Calculated properties

- KIn(CO3)2 (R-3): r²SCAN highest Γ-point phonon frequency without LO–TO splitting 1413 cm-1, position of the strongest Raman peak between 120 and 400 cm⁻¹ 343 cm-1, Raman efficiency of the most intense line between 120 and 400 cm⁻¹ 102.9 10⁻⁹ per cm and steradian, total Raman scattering efficiency in the 120–400 cm⁻¹ range (excluding LO modes) 154.1 10⁻⁹ per cm and steradian, peak area of the strongest Raman mode in the 120–400 cm⁻¹ region normalized to the area of the entire spectrum 55 %
- tetragonal Rb3PdH5 (P4/mbm, #127): r²SCAN highest Γ-point phonon frequency without LO–TO splitting 1893 cm-1, frequency ω of the phonon with the highest infrared intensity 1520 cm-1, IR intensity ratio I_max/ΣI 28 %, maximum IR mode intensity 2362 km/mol per formula unit, total integrated infrared absorption intensity per unit volume 46.31 km/mol per Å³
- ilmenite-type sodium niobate: r²SCAN highest Γ-point phonon frequency without LO–TO splitting 795 cm-1, position of the strongest Raman peak between 120 and 400 cm⁻¹ 286 cm-1, Raman efficiency of the most intense line between 120 and 400 cm⁻¹ 92.7 10⁻⁹ per cm and steradian, total Raman scattering efficiency in the 120–400 cm⁻¹ range (excluding LO modes) 283.7 10⁻⁹ per cm and steradian, peak area of the strongest Raman mode in the 120–400 cm⁻¹ region normalized to the area of the entire spectrum 10 %
- brannerite-type zinc metavanadate: r²SCAN highest Γ-point phonon frequency without LO–TO splitting 950 cm-1, Raman efficiency of the most intense line between 120 and 400 cm⁻¹ 651.2 10⁻⁹ per cm and steradian, total Raman scattering efficiency in the 120–400 cm⁻¹ range (excluding LO modes) 2516.2 10⁻⁹ per cm and steradian, peak area of the strongest Raman mode in the 120–400 cm⁻¹ region normalized to the area of the entire spectrum 12 % [experiment: highest zone-centre phonon 914 cm⁻¹ (powder, Raman)]